compound, space group, case, theory, remark, result
monoclinic LuMoO₄, No. 13, -, r2SCAN+rVV10, -, compression modulus 185 GPa
orthorhombic Nb₃Ni₃Ga₂, No. 63, (001) face, r²SCAN, -, adsorption energy of the undissociated H₂O molecule with the r²SCAN meta-GGA -0.73 eV
triclinic Pd₄Cu₅Si, No. 2, -, r²SCAN, -, theoretical electronic band gap 0.00 eV
tetragonal Hf₂Te, No. 129, -, r2SCAN+rVV10, -, cell volume per atom 24.4 Å³/atom
rhombohedral In₂(CN₂)₃, No. 167, -, r²SCAN, -, electronic dielectric permittivity εel (r2SCAN meta-GGA) 3.82
cubic Sr₃V₅O₁₂, No. 230, (110) face, r2SCAN+U, with the H2O and NH3 split, E_ads(H₂O) − E_ads(NH₃) on a metal or metalloid ion -0.94 eV
ZrIr2In7, I4/mmm, "(001) surface, slab: large", RPBE, -, ΔE_C (RPBE) 1.80 eV
rhombohedral NaLuTe₂, No. 166, pH: 7, "a Pourbaix diagram (r2SCAN, with tabulated energies of ions and oxides)", -, energy above the Pourbaix hull at pH = 7 and E = 1.23 V 3.75 eV/atom; proportion of atoms other than O and H forming aqueous or gaseous species at 1.23 V and pH 7 100 %; volume ratio of oxygen-containing solid products to the parent phase at pH 7 and 1.23 V 0.0